[PBEsol] orthorhombic Zr2SiPb (Pmn2_1): maximum first-shell Si–neighbour separation r_max = 2.833 angstrom
[r2SCAN] trigonal ordered Ga0.5Al0.5N (P3m1), +2% uniaxial strain along [0001]: mean atomic volume = 11 Å³ per atom
[GLLB-SC] monoclinic GeSi2N4 (P2_1/m), on the lattice of SnSi2N4: calculated smallest valence-to-conduction band gap at the same k-point = 4.280 eV
[rev-vdW-DF2] MgGeO2 (C2/m): hole effective mass m_h* harmonically averaged over directions = 0.691 m_e
[PBE+D3(BJ)] β-BiI (C2/m), +0.75% uniaxial strain along [100]: mean atomic volume = 40 Å³ per atom; vs experiment: unstrained BiI (C2/m): volume 39.78 Å³/atom (diffraction)
[PBEsol] tetragonal Ca2CoAg (P4/mmm): formation energy per atom = 0.1 eV atom⁻¹
[MACE-MPA-0 (machine-learned potential)] monoclinic ordered Sn0.5Ge0.5Te (Cm), +3.6% shear strain between [001] and [010]: energy difference ΔE with respect to the unstrained lattice = 2.571 meV per atom, τ_shear = 0.739 GPa
[LDA] monoclinic ScAlO3 (Cm), -2.4% uniaxial strain along [100] (remark: doubtful: the differences between the cells may be largely numerical noise or rounding): hole effective mass m_h* harmonically averaged over directions = 1.643 m_e
[PBE] rhombohedral NaLiTa2O6 (R3), -3% biaxial strain in the (10-10) plane, other dimensions held (remark: doubtful): conduction-band effective mass = 0.85 m_e
[PET-OMAD-S (machine-learned potential)] monoclinic YSc2AlN4 (Cm), -1.5% biaxial strain in the (100) plane: energy difference ΔE with respect to the unstrained lattice = 7.072 meV per atom, avg. in-plane stress (+ = tension) = -6.706 GPa
[PET-OMat-S+D3(BJ) (machine-learned potential)] trigonal WMoS2Se2 (P3m1), +2% uniaxial strain along [11-20]: energy difference ΔE with respect to the unstrained lattice = 4.163 meV per atom, uniaxial normal stress (compression negative) = 3.505 GPa
[PBE+D3(BJ)] trigonal IrTe2 (P-3m1), +2% biaxial strain in the (0001) plane (remark: without LO-TO splitting): highest-frequency Γ mode without LO–TO splitting = 171 cm-1